Computed values

HSE06@PBE gives LaYAl<sub>2</sub>O<sub>6</sub> (space group P4/mmm) (at 3 gigapascals) a calculated energy band gap of 4.92 eV.
vdW-DF-C09 gives NaLaFeTaO<sub>6</sub> (space group F-43m) a DOS near E<sub>F</sub> (about ±0.2 eV) of 0.294 states/eV per atom, a spin polarisation near the Fermi level of 7.64 % and a maximum site-projected spin moment of 3.717 μ_B.
CHGNet 0.3.0+D3(BJ) (machine-learned potential) predicts that LaSb<sub>5</sub>O<sub>12</sub> (space group R-3m) (+2.4% (0001) biaxial strain) has a mean atomic volume of 14.4 A^3/atom. Measurements on unstrained LaSb5O12 (R-3m) find a volume of 13.96 Å³/atom (293 K, diffraction).
DFT-PBE predicts that Sr<sub>2</sub>PtO<sub>2</sub>S<sub>2</sub> (space group Imm2) has a distance from O to its farthest first-shell neighbor of 2.105 Å.
DFT-PBEsol gives Ruddlesden-Popper Ba<sub>3</sub>Zr<sub>2</sub>S<sub>7</sub> (space group I4/mmm) (-1.6% (001) biaxial strain) a calculated energy band gap of 0.46 eV. Measurements on unstrained Ba3Zr2S7 (P42/mnm) find a band gap of 1.28 eV (single crystal, 295 K, photoluminescence peak).
GFN1-xTB (tight binding) predicts that Al<sub>2</sub>AsP (space group P3m1) (-1.5% (10-10) biaxial strain) has a lowest ω<sub>opt</sub>(Γ) (< 0 if imaginary) of 61.57 cm^-1.
WC predicts that RhPb<sub>2</sub> (space group I4/mcm) has a DOS near E<sub>F</sub> (about ±0.2 eV) of 0.521 states/eV per atom.
DFT-PBE gives HfNbC<sub>2</sub> (space group P4/mmm) a mean atomic volume of 11.9 A^3/atom.